| crystal | space group | functional | result | measured |
|---|---|---|---|---|
| LiScO₂ | I4₁/amd | HSE06 | theoretical E_g^dir 5.78 eV | - |
| LiNbO3-type LiTaO₃ | - | G0W0 with spin-orbit coupling | theoretical energy band gap 5.77 eV | optical gap = 4.64 eV (single crystal, optical absorption) |
| HfNb₆Mo₂ (101̄) | C2/m | r²SCAN | work function φ 4.19 eV | - |
| double perovskite LiLa₂MoO₆ | - | HSE06 | HSE06 Young's modulus 130 GPa; G-modulus 51 GPa; bulk modulus B 99.2 GPa; G_min 31.3 GPa | - |
| Cs₂ZnTe | Fm3̄m | r²SCAN+rVV10 | mean atomic volume 43.4 Å3/atom | - |
| RbFeIO6 | P312 | r²SCAN+U | G-modulus 24 GPa; Young's modulus E 63 GPa | - |
| V₂Ni₉Cu | P4/mmm | the RPA on the volume (on r²SCAN's orbitals) | RPA equilibrium volume 11.24 Å3/atom | - |
| Mn₃Co₈Si₅ | Pm3̄m | r²SCAN | magnetic moment per atom 1.06 Bohr magnetons per atom | - |
| V₃Mo₂B₆ (131) | Cmmm | r²SCAN | surface energy 2.79 J m⁻² | - |
| KIF₄ | I4/mcm | r²SCAN | formation energy per atom -2.04 eV per atom | - |
| Ca2(Se2O5)(SeO3) | P-1 | r²SCAN | magnetic moment per atom 0.00 Bohr magnetons per atom | - |
| Cu₂NiTeO₆ | I2₁2₁2₁ | r²SCAN+U+rVV10 | highest magnetic moment on any atom 1.68 μB; volume magnetization μ_0M 0.11 T; ferromagnetic stabilization energy relative to the lowest competing magnetic order -10 meV per magnetic atom | - |
| AgCdAlTe3 | C2221 | r²SCAN+rVV10 | magnetic moment per atom 0.00 Bohr magnetons per atom | - |
| RbK₂Au₃P₂ | R3̄m | r²SCAN+rVV10 | magnetic moment per atom 0.00 Bohr magnetons per atom | - |
| ZnNi₄O₅ | C2/m | r²SCAN | mean atomic volume 9.2 Å3/atom | - |
| orthorhombic YTiO₃ | - | r²SCAN | highest magnetic moment on any atom 0.65 μB; volume magnetization μ_0M 0.20 T; ferromagnetic stabilization energy relative to the lowest competing magnetic order 10 meV per magnetic atom | ordered moment = 0.753 μB (for Ti, 2 K, neutron powder diffraction), saturation moment per atom = 0.16 μB (orthorhombic GdFeO3-type perovskite, single crystal, magnetometry) |